Calculated properties

With DD-r2SCANH, we obtain for In<sub>2</sub>TeS [P1, #1] a calculated energy gap of 1.54 eV.
Calculations on Sc<sub>3</sub>Al<sub>3</sub>P<sub>2</sub>O<sub>6</sub> [C2/m, #12] with r2SCAN meta-GGA yield a calculated energy gap of 1.58 eV.
Calculations on CdInNO [Pmc21] with DFT (PBEsol) yield a calculated energy gap of 0.00 eV.
Calculations on La<sub>7</sub>Al [Fm-3m, #225] (cell parameters taken from La<sub>7</sub>In) with LAK yield a calculated energy gap of 0.00 eV.
Calculations on TaTe<sub>4</sub> [P4/mcc, #124] (applied [110]–[001] shear of +3.38%) with HSE06 hybrid DFT yield a calculated energy gap of 0.00 eV. Experiment gives unstrained TaTe4 (P4/mcc) a band gap of 0 eV (metallic, no gap).
Calculations on NaBaAlH<sub>6</sub> [F-43m, #216] with HSE06 hybrid DFT yield a calculated energy gap of 3.80 eV.
With r2SCAN+rVV10, we obtain for Pd<sub>2</sub>NiSn [Fm-3m, #225] a calculated energy gap of 0.00 eV.
Calculations on SrTe [P6<sub>3</sub>/mmc, #194] with optB88-vdW yield a calculated energy gap of 2.07 eV. Experimentally, SrTe (Fm-3m) has a smallest direct gap of 3.6 eV (optical spectroscopy).
With HISS, we obtain for CaAg<sub>4</sub>Zn<sub>2</sub> [I4/mmm, #139] a calculated energy gap of 0.00 eV.
Calculations on SnGeSi2O8 [C2/m] with HSE06 hybrid DFT yield a calculated energy gap of 4.68 eV.
Calculations on BeCu2SnTe4 [I-4] with DFT-LDA yield a calculated energy gap of 0.00 eV.
Calculations on Ca<sub>2</sub>ZrTiN<sub>4</sub> [P2/m, #10] (under an applied pressure of 4 GPa) with HISS yield a calculated energy gap of 1.54 eV.
Calculations on Pt<sub>2</sub>CuLi [Fm-3m, #225] with HSE06 hybrid DFT yield a calculated energy gap of 0.00 eV.
With WC, we obtain for CsKO2Cl [Cm] a calculated energy gap of 0.00 eV.
Calculations on InGa<sub>3</sub>N<sub>4</sub> [Pmm2, #25] with r2SCANh yield a calculated energy gap of 1.94 eV. In the lab, In0.25Ga0.75N (alloy, wurtzite, P63mc) shows a band gap of 2.71 eV (film, spectroscopic ellipsometry).
With DD-RSH-CAM, we obtain for ZnSeF [C2, #5] (+2.4% biaxial strain in (001), no Poisson relaxation) a calculated energy gap of 3.99 eV.
Calculations on BiTlSe<sub>3</sub> [R3m, #160] with r2SCAN+D3(BJ) yield a calculated energy gap of 0.46 eV.
With HSE06 hybrid DFT, we obtain for Zr4PtNi [P4/mmm] a calculated energy gap of 0.00 eV.
Calculations on RbVCl<sub>3</sub> [P6<sub>3</sub>/mmc, #194] with PBE0 (remark: not the ground state) yield a calculated energy gap of 3.94 eV.
With HSE06 hybrid DFT, we obtain for ScNi [Pm-3m, #221] a calculated energy gap of 0.00 eV.
With HSE03, we obtain for B2 FeSi a calculated energy gap of 0.00 eV. Measurements on FeSi (B20 (ε), P213) find a band gap of 0.05 eV.
Calculations on half-Heusler TiIrSb [F-43m] (-1.2% uniaxial strain along [110]) with HSE06 hybrid DFT yield a calculated energy gap of 1.65 eV. Experiment gives unstrained TiIrSb (F-43m) an optical gap of 2.4 eV (diffuse reflectance).
Calculations on Ba2Bi2O2TeS2 [C2/m] with HSE06 hybrid DFT yield a calculated energy gap of 2.11 eV.
Calculations on V<sub>5</sub>Ge [Cmmm, #65] (cell parameters taken from Nb<sub>5</sub>Ge) with TPSS yield a calculated energy gap of 0.00 eV.